DFT results

C15 TiCo2 in Fd-3m, +1% biaxial strain in the (110) plane / HSE12 / average volume per atom 11.7 Å3/atom [observed: unstrained TiCo2 (Fd-3m): volume 12.55 Å³/atom (diffraction)]
Ag4Br5Fr in Immm / mBEEF (remark: doubtful) / mh* (harmonic average over directions) 0.780 m_0
4H-SiC in P63mc, +4.5% shear strain between [0001] and [1-100] / DFT-r2SCAN / calculated VBM–CBM gap 2.33 eV [observed: unstrained SiC (4H, P63mc): band gap 3.26 eV (indirect)]
Ag2CaSnTe4 in I-42m / DFT-HSE06 (remark: doubtful: it includes the strain energy of another functional's geometry) / E_form -0.57 eV atom⁻¹
CuNi3Si2 in P6/mmm / DFT-HSE06 / average DOS within approximately ±0.2 eV of the Fermi level 0.396 states/eV per atom
CaO4W in I41/a, pressurized to 3 GPa / DFT-HSE06 / calculated VBM–CBM gap 5.81 eV
Cs3Rb2LiSb2 in R-3m / GW (G0W0@PBEsol) / calculated minimum direct band gap 1.786 eV
chalcopyrite AlCuS2 / DFT-PBEsol / length of lattice vector a 5.258 Å / unit cell dimension c 10.46 Å / ρ_calc 3.552 g/cm³ / ⟨dNN⟩ 2.269 Å / shortest Al–neighbor distance in the first coordination shell 2.266 Å / maximum first-shell bond length around aluminum 2.266 Å [observed: a = 5.32, c = 10.43 Å (chalcopyrite, 298 K), density 3.47 g/cm³ (chalcopyrite)]
AsCaN4P in Cc / DFT-PBEsol / isotropic aggregate VP 6.179 km s⁻¹ / shear sound speed (polycrystalline) 3.529 km s⁻¹ / elastic-constant Debye temperature TD 502.3 K
PtSi2 in Fm-3m / r2SCAN-L / average DOS within approximately ±0.4 eV of the Fermi level 0.308 states/eV per atom
Cd2InPN4 in Pmn21 / PET-OMat-S (machine-learned potential) / min. optical phonon freq. at Γ (imag. as negative) 70.29 cm⁻¹
Cs2Na2HgAs2 in R-3m / PBEsol+SOC / Voigt–Reuss–Hill shear modulus 2.91 GPa / Hill-averaged Young's modulus 8.19 GPa / stiffness matrix element C11 23.84 GPa / stiffness matrix element C12 8.71 GPa / stiffness matrix element C13 10.53 GPa
AsB2P in I-42d / HLE17 / calculated VBM–CBM gap 1.98 eV
AsB4N3 in P3m1, +2.4% biaxial (0001) strain at constant perpendicular cell length / BLYP / average DOS within approximately ±0.2 eV of the Fermi level 0.074 states/eV per atom / strain energy 14.15 meV per atom / mean in-plane stress σ∥ (positive = tensile) 11.32 GPa
FeNiPt in I4mm, +1.6% (110) biaxial strain / DFT-r2SCAN / total magnetic moment per atom 1.40 μB per atom
AgAu3Pd4Sc4 in Imm2 / DFT-r2SCAN / calculated VBM–CBM gap 0.00 eV
FeNbTi in Imma / DFT-HSE06 / min. optical phonon freq. at Γ (imag. as negative) 38.25 cm⁻¹
SiTiZr in P4/nmm / SCAN (remark: doubtful: it includes the strain energy of another functional's geometry) / E_form -0.81 eV atom⁻¹
fluorite-type Ga2Pt in Fm-3m / DFT-PBEsol / average DOS within approximately ±0.2 eV of the Fermi level 0.378 states/eV per atom / Fermi velocity averaged over the Fermi surface 10.58 10⁵ m/s / directionally averaged bare plasma frequency 8.277 eV / (ρλ)_avg over directions 8.049 10⁻¹⁶ Ω m²
RuSi2Zr2 in Immm, uniaxial strain ε = +0.5% along [001] / DFT-r2SCAN (remark: without LO-TO splitting) / highest-frequency Γ mode without LO–TO splitting 433 cm⁻¹
Cd2Hg4STe5 in P3m1 / PBE0 / calculated VBM–CBM gap 0.49 eV
AlY4Zn in P4/mmm / DFT-HSE06 / calculated VBM–CBM gap 0.00 eV
MgP2 in Pna21 / DFT-r2SCAN / mh* (harmonic average over directions) 0.857 m_0
LaOsH6 in R-3m / r2SCAN+SOC / total magnetic moment per atom 0.11 μB per atom